First-principles data

* MgRh5 in R32, P = 12 GPa: HSE06 hybrid DFT calculated energy band gap 0.00 eV
* MgGeSb2O8 in C2/m: HSE06 hybrid DFT (remark: doubtful: two programs disagree under PBEsol) calculated energy band gap 2.65 eV
* Ag2CdSiSe3Te in Cm, (100) biaxial strain, ε = -1.5%: HSE06 hybrid DFT calculated energy band gap 1.20 eV
* Rb4H4TeS3 in Cm: r2SCAN meta-GGA calculated energy band gap 1.48 eV
* AgNi2InSb in P3m1, using the CoNi2InSb cell parameters: MS-PBEl calculated energy band gap 0.00 eV
* wurtzite-derived Mg2PN3, under biaxial strain of +2% in the (100) plane, other dimensions fixed: DFT-LDA calculated energy band gap 3.27 eV; vs experiment: unstrained Mg2PN3 (Cmc21): band gap 5.3 eV (powder, N K-edge X-ray emission and absorption spectroscopy)
* Hf3TaO in Pm-3m, [110] axis strained uniaxially by +1.5%: r2SCAN meta-GGA calculated energy band gap 0.00 eV
* solid hydrogen peroxide (HO): GLLB-SC calculated energy band gap 8.10 eV